DFT results

Formula & Space group & System & Method & Theoretical band gap [eV] & measured \\
\hline
Mg$_4$Cd$_2$Te$_3$S$_3$ & P1 & - & DSH+SOC & 2.9 & - \\
Li$_3$Cu$_2$ & Fmmm & - & BEEF-vdW & 0.0 & - \\
MgTaIr2 & Fm-3m & - & rSCAN & 0.0 & - \\
wurtzite Si$_{0.5}$Ge$_{0.5}$ & - & pressure: 3 GPa & ωB97X & 5.2 & Si0.5Ge0.5 (alloy, amorphous): optical gap = 1.43 eV (film, hydrogenated a-Si,Ge:H, about 50 at.% Ge, magnetron sputtered, Tauc plot) \\
Lu2RuNi3 & R-3m & -3.6% biaxial strain in the (10-10) plane, other dimensions held & WC & 0.0 & - \\
Cs2AsCl5 & I4mm & - & M06-SX & 4.4 & - \\
niobium arsenide (NbAs) & P$\bar{6}$m2 & - & HSE06 & 0.0 & NbAs (I41md): band gap = 0 eV (metallic, no gap) \\
Sr2MgPbTe4 & P2/m & - & GW (G0W0 from PBEsol) & 2.5 & - \\
Ga$_4$In$_2$PSb$_5$ & P3m1 & - & LDA (VWN) & 0.0 & - \\
Hf$_3$TaC$_2$N$_2$ & Cmmm & - & PBEsol & 0.0 & - \\
Ca$_2$RhZn$_3$ & R$\bar{3}$m & - & LDA & 0.0 & - \\
ordered VSe$_{1.25}$S$_{0.75}$ & Cm & - & vdW-DF2 & 0.0 & - \\
Hf3Sn & Pm-3m & on the lattice of Ti3Sn & HSE06 & 0.0 & - \\
Cd3ZnSe3Te & Cm & -0.75% uniaxial strain along [100] & MGGAC & 1.7 & - \\
TiRuNiAl & P4mm & using the TiRuRhAl cell parameters & HSE06 & 0.0 & - \\
indium phosphate (InPO$_4$) & I4$_1$/amd & - & r2SCAN+rVV10 & 4.0 & InPO4 (Cmcm): band gap = 3.8 eV \\
BeCdSi$_2$As$_4$ & I$\bar{4}$ & - & PBEsol & 1.0 & - \\
scandium niobate (ScNbO$_4$) & Pnc2 & - & HISS & 5.8 & ScNbO4 (monoclinic wolframite-type, P2/c): band gap = 4.8 eV (powder, UV-vis diffuse reflectance) \\
Sn6SiO8 & F-43m & - & HSE06 & 2.2 & - \\
Sc$_2$ZrN$_3$ & Immm & -1% uniaxial deformation along [010] & HSE12s & 0.0 & - \\
beta-BaHfP$_2$O$_8$ & - & - & HISS & 7.2 & - \\
barium disilicide (BaSi$_2$) & P6$_3$mc & - & WC & 0.0 & BaSi2 (Pnma): band gap = 1.24 eV (diffuse reflectance) \\
Sr$_4$HfPbO$_8$ & P2/m & [001], [010] shear strain component = +2.25% & HISS+SOC & 4.3 & - \\
Sc6AlGaSi4 & C2/m & +0.8% biaxial strain in the (001) plane & HSE06 & 0.0 & - \\